DFT results

rVV10 run on PtZrHfSe6 in Cm, #8 finished: K0 = 37 GPa
DFT (r2SCAN) run on Pt4CoFe5 in Cmmm, #65, using the Fe5CoNi4 cell parameters finished: net magnetization = 1.65 μ_B/atom
DFT (r2SCAN) run on Ga3Zn4MnY2 in P-4m2, #115 finished: E_form = -0.46 eV per atom
TPSS run on germanium carbide (GeC) in P3m1, #156 finished: density of states N(E) averaged over approximately EF ± 0.2 eV = 0.190 states/eV per atom
DFT (r2SCAN) run on BiAlRbH in R3m, #160 finished: elastic modulus C33 = 41.23 GPa, elastic modulus C44 = 12.00 GPa, Poisson's ratio (Voigt–Reuss–Hill average) = 0.242, polycrystalline longitudinal sound velocity = 3.149 km s⁻¹, shear sound speed (polycrystalline) = 1.837 km s⁻¹, Debye temperature from elastic constants = 197.2 K
DFT (LDA) run on Ga3B5N5P3 in P3m1, #156 finished: density of states N(E) averaged over approximately EF ± 0.4 eV = 0.279 states/eV per atom
rSCAN run on Au3Cu4Si in P4/mmm, at 6 GPa finished: density of states N(E) averaged over approximately EF ± 0.2 eV = 0.276 states/eV per atom
DFT-PBEsol run on α-Sn in Fd-3m finished: density of states N(E) averaged over approximately EF ± 0.2 eV = 0.071 states/eV per atom, G_VRH = 21.58 GPa, Hill Young's modulus EH = 55.20 GPa, elastic modulus C11 = 61.86 GPa, elastic modulus C12 = 31.45 GPa, elastic modulus C44 = 27.29 GPa; vs experiment: C11 = 69 GPa (cubic, single crystal), C12 = 29.3 GPa (inelastic neutron scattering), C44 = 36.2 GPa (gray tin); Sn (I41/amd): Young's modulus = 55 GPa (polycrystal, rolled); Sn (β, I41/amd): shear modulus = 18 GPa
DFT-PBEsol run on NiPd2Fe4Mn in P4/mmm, #123, +1.2% strain applied along the [100] axis finished: 589 nm reflectivity = 63.92 %, refractive index at 589 nm = 2.989, 589 nm extinction coefficient = 4.151, refractive index at 193 nm = 1.056, 193 nm extinction coefficient = 1.905
PET-OMat-S (machine-learned potential) run on Rh2MnSc in P4/mmm, #123 finished: lowest optical-branch frequency at the BZ center (negative for an imaginary mode) = 117.3 cm-1
r2SCAN+D3(BJ) run on C4H4S2 in P21, #4 (remark: doubtful) finished: electron effective mass = 5.29 m₀
hybrid DFT (HSE06) run on CuInTe2 in I-42d, -0.75% uniaxial strain along [001] finished: theoretical band gap Eg = 1.04 eV; vs experiment: unstrained CuInTe2 (I-42d): band gap = 0.95 eV
MACE-MPA-0 (machine-learned potential) run on RuMn3Ti4 in Pmmm, #47 finished: G_VRH = 79.96 GPa, Hill Young's modulus EH = 207.5 GPa, Poisson's ratio (Voigt–Reuss–Hill average) = 0.297, polycrystalline longitudinal sound velocity = 6.314 km s⁻¹, shear sound speed (polycrystalline) = 3.391 km s⁻¹, Debye temperature from elastic constants = 471.6 K
DFT-PBEsol run on Sn8PtNi in C222, #21 finished: E_form = -0.25 eV per atom
DFT (r2SCAN) run on cabriite (SnCuPd2) finished: E_form = -0.32 eV per atom
hybrid DFT (HSE06) run on PtRu in Pmma, #51, using the FePt cell parameters finished: theoretical band gap Eg = 0.00 eV